Within MS0, Mg2SnTe3 (Immm) is found to have an E_f of -0.6 eV atom⁻¹.
Within DFT-HSE06, La2CuO4 (Cmce) is found to have an E_f of -2.6 eV atom⁻¹.
Within r²SCAN+D3(BJ)-ATM, Nb2N2SO (P-1) is found to have a mean atomic volume of 12 A^3/atom.
Be3SO2 (Cmc21) was studied in SevenNet-l3i5 (machine-learned potential), where its bulk modulus B0 equals 142 GPa.
As measured, unstrained MgAl2O4 (spinel, Fd-3m) has a refractive index of 1.719 (at 589 nm, natural mineral). calcium titanate-type MgAl2O4 (ε_[001] = +0.5%, uniaxial) was studied in G0W0+BSE, where its refractive index at 589 nm including excitonic effects equals 1.767.
HfSnPtS6 (P312) was studied in LDA (VWN), where its computed band gap Eg equals 1.1 eV.
β-Y2Si2O7 (ε_biax = +2% in the (001) plane) was studied in HISS, where its computed band gap Eg equals 7.2 eV.
W3MoRu2 (Cmmm) was studied in DFT-HSE06, where its density of electronic states g(E) within roughly 0.2 eV on either side of the Fermi level equals 0.579 states/eV per atom.
Within DFT-r2SCAN, SrCa2N2 (P-3m1) is found to have an electron effective mass of 0.28 m_0.
Pd3AgCu2 (P-3m1) (+3.6% shear, axes [11-20] and [0001]) was studied in DFT-HSE06, where its computed band gap Eg equals 0.0 eV.
ScPdCdZn (F-43m) was studied in DFT-PBEsol, where its bulk modulus B0 equals 108 GPa.
In the lab, Ga0.5In0.5P (alloy, F-43m) shows a band gap of 1.85 eV (direct). InGaP2 (Cmmm) was studied in DFT-PBEsol, where its computed minimum direct band gap equals 0.958 eV.
B19 TiAu (Pmma) (-3% biaxial strain in the (100) plane) was studied in EAM (force field), where its elastic strain energy equals 21.08 meV/atom and its average in-plane stress (tensile positive) equals -6.890 GPa.
Within optPBE-vdW, Cu2PbTe3 (Imm2) (lattice parameters set to Cu2SnTe3 values) is found to have a density of electronic states g(E) within roughly 0.2 eV on either side of the Fermi level of 0.613 states/eV per atom.
CsKCd2As2 (P4mm) (lattice parameters set to RbKCd2As2 values) was studied in optB88-vdW, where its computed minimum direct band gap equals 0.342 eV.
Within PET-MAD-S 1.6 (machine-learned potential), Li2InAlSeS3 (P1) (ε_biax = -1.6% in the (001) plane) (remark: without LO-TO splitting) is found to have an ω_max(Γ) of 430 cm^-1.
Within DFT-PBEsol, YAl3O6 (R-3) is found to have a bulk modulus B0 of 177 GPa.
InGa2Zn (P4/mmm) was studied in DFT-PBEsol, where its E_f equals 0.1 eV atom⁻¹.
Within DFT-PBEsol, Lu2Nb2S3O5 (P1) is found to have a hole effective mass mh* harmonically averaged over directions of 0.836 m_0, an isotropic shear modulus μ (Hill approximation) of 43.44 GPa, a VRH Young's modulus of 114.8 GPa, a highest Γ-point phonon frequency of the simulation cell of 735.0 cm^-1, a ν (Hill average) of 0.322 and a polycrystalline longitudinal sound velocity of 5.070 km/s.
KZn2BS3Cl2 (R32) was studied in DFT-r2SCAN, where its computed minimum direct band gap equals 3.568 eV.
KMg4Sb3 (R-3m) was studied in DFT (LDA), where its lowest optical-branch frequency at the BZ center (negative for an imaginary mode) equals 50.85 cm^-1.
Within PBEsol+DMFT, Sc2TiN3 (Immm) is found to have a maximum long-time d-shell magnetic moment in the paramagnetic phase of 0.073 Bohr magnetons, a largest instantaneous d-shell magnetic moment of 1.364 Bohr magnetons and a quasiparticle mass renormalisation of 1.101.
RuAl2 (I4/mmm) (-1.5% uniaxial strain along [110]) was studied in DFT-PBEsol, where its elastic strain energy equals 3.015 meV/atom and its axial stress under uniaxial loading (tensile positive) equals -4.742 GPa.
Zn2SnGeN4 (I-4) was studied in DFT (LDA), where its hole effective mass mh* harmonically averaged over directions equals 0.440 m_0.
Within DFT-r2SCAN, La2YAlN (P4/mmm) is found to have a bulk modulus B0 of 76 GPa.
Ga2SbS4 (I4/m) was studied in GAM, where its density of electronic states g(E) within roughly 0.2 eV on either side of the Fermi level equals 0.711 states/eV per atom.
Sn3Ge2S10 (P-3m1) (-1.6% biaxial strain in the (0001) plane) was studied in rVV10 (remark: without LO-TO splitting), where its ω_max(Γ) equals 359 cm^-1.
As measured, unstrained BN (F-43m) has a volume of 5.91 Å³/atom (diffraction). zinc-blende BN (ε_biax = +1% in the (111) plane) was studied in GFN1-xTB (tight binding), where its mean atomic volume equals 6 A^3/atom.
Within DFT-HSE06, VMo3Ru4 (P-6m2) is found to have a density of electronic states g(E) within roughly 0.2 eV on either side of the Fermi level of 0.657 states/eV per atom, a DOS spin polarization near EF of -4.08 % and a largest local magnetic moment (spin contribution) of 1.465 Bohr magnetons.
Within DFT-HSE06, Cs2Na2HgSb2 (R-3m) is found to have a computed minimum direct band gap of 1.315 eV and a hole effective mass mh* harmonically averaged over directions of 1.300 m_0.
antiperovskite Mn4N (at 3 GPa) was studied in DFT-r2SCAN (remark: without LO-TO splitting), where its ω_max(Γ) equals 575 cm^-1.
Experimentally, ZnSe (P63mc) has a = 3.996 Å (wurtzite, 298 K) and a density of 5.266 g/cm³ (wurtzite). Within DFT-r2SCAN, wurtzite ZnSe is found to have a cell parameter a of 3.998 angstrom, a unit-cell parameter c of 6.573 angstrom, a mass per unit volume of 5.270 g/cc, an average nearest-neighbor distance ⟨dNN⟩ of 2.452 angstrom, a d_min(Se–first shell) of 2.452 angstrom and a d_max from Se to its first coordination shell of 2.457 angstrom.